| formula | symmetry | case | experiment | method | remark | compression modulus [GPa] |
|---|---|---|---|---|---|---|
| Ga2AlP3 | P3m1, #156 | - | - | PET-OMat-S (machine-learned potential) | - | 77 |
| TaSiC2 | P3m1, #156 | - | - | PET-MAD-S 1.6 (machine-learned potential) | - | 213 |
| rock-salt TaC | Fm-3m | - | bulk modulus = 330 GPa | DFT (PBEsol) | - | 346 |
| Ga3Al3As5Sb | P3m1, #156 | - | - | DFT (PBEsol) | - | 66 |
| Ni2Pd | P-3m1, #164 | - | - | EAM (force field) | - | 144 |
| cubic sodium thioantimonate | - | - | - | MACE-MPA-0+D3(BJ) (machine-learned potential) | - | 29 |
| Rb2ZrWCl6 | P-3m1 | - | - | MACE-MPA-0 (machine-learned potential) | doubtful: it relaxed to a cell whose proportions differ from the given one's by over 8% | 27 |
| KCaF3 | Pm-3m | - | - | DFT-LDA | - | 63 |
| fluorite-type cobalt disilicide | Fm-3m, #225 | - | CoSi2 (Fm-3m): bulk modulus = 158 GPa (298 K, 660 Å film on Si(100), from fitted C11 and C12, Brillouin scattering) | DFT (PBE) | - | 179 |
| L12 FeNi3 | - | - | - | DFT (PBE) | - | 194 |
| ZrN | P63/mmc | - | ZrN (Fm-3m): bulk modulus = 248 GPa | MACE-MPA-0 (machine-learned potential) | - | 226 |
| VMnN | I-4m2 | - | - | MACE-MPA-0 (machine-learned potential) | - | 92 |
| Sb2STe2 | R3m | - | - | PBE+D3 | - | 39 |
| zirconium monosilicide | Fm-3m, #225 | - | - | DFT-LDA | - | 127 |
| InGa2Sb3 | I-4m2 | - | - | DFT (PBEsol) | - | 48 |
| Cd6S5Se | P3m1, #156 | - | - | DFT (PBE) | - | 54 |
| RuNi2AgAl4 | R-3m, #166 | - | - | PET-OMat-S (machine-learned potential) | - | 148 |
| PZT 50/50 | P4/mmm, #123 | starting from the P4/mmm structure | PbZr0.5Ti0.5O3 (alloy): bulk modulus = 76 GPa (ceramic, sample possibly porous) | DFT (PBE) | - | 164 |
| β′-AgZn | Pm-3m | - | - | DFT (PBEsol) | - | 114 |
| CsMnSb | P4/nmm, #129 | - | - | r2SCAN meta-GGA | - | 20 |
| lithium iodide | Fm-3m, #225 | - | bulk modulus = 16.84 GPa (NaCl structure, Murnaghan fit to 45 kbar, piston displacement compression) | DFT (PBEsol) | - | 23 |
| SnGe2SiO8 | C2, #5 | - | - | MACE-MPA-0 (machine-learned potential) | - | 16 |
| CsCl-type cobalt aluminide | - | - | bulk modulus = 162 GPa | MACE-MPA-0 (machine-learned potential) | - | 190 |
| WZ aluminum arsenide | - | fixed GaAs cell | unstrained AlAs (F-43m): bulk modulus = 74 GPa (X-ray diffraction in a diamond anvil cell) | GFN1-xTB (tight binding) | - | 34 |
| Sn3Si2C | I-4m2, #119 | - | - | DFT-LDA | - | 79 |
| SnSi5C6 | Cm, #8 | - | - | SevenNet-l3i5 (machine-learned potential) | - | 194 |
| wurtzite HgS | P63mc | on the lattice of CdS | unstrained HgS (phase not stated): bulk modulus = 68.6 GPa | DFT (PBEsol) | - | 71 |
| TiTaW2 | Cmm2 | - | - | EAM (force field) | - | 204 |
| ReFe9 | P-6m2, #187 | - | - | PET-OMat-S (machine-learned potential) | - | 132 |
| PtAl7 | Cmmm | - | - | EAM (force field) | - | 86 |
| Ni2PCl | P-4m2, #115 | - | - | PET-OMat-S (machine-learned potential) | - | 78 |
| Rb3Cl2Br | P-6m2, #187 | - | - | PET-MAD-S 1.6 (machine-learned potential) | - | 15 |